Computed values

[LDA] PtNa2O2 in Immm, +2.4% biaxial strain in the (001) plane: calculated lowest direct bandgap = 1.543 eV
[LDA] wurtzite boron phosphide in P63mc: calculated lowest direct bandgap = 2.753 eV [measured: BP (F-43m): smallest direct gap 4.25 eV (film, photo- and electroreflectance)]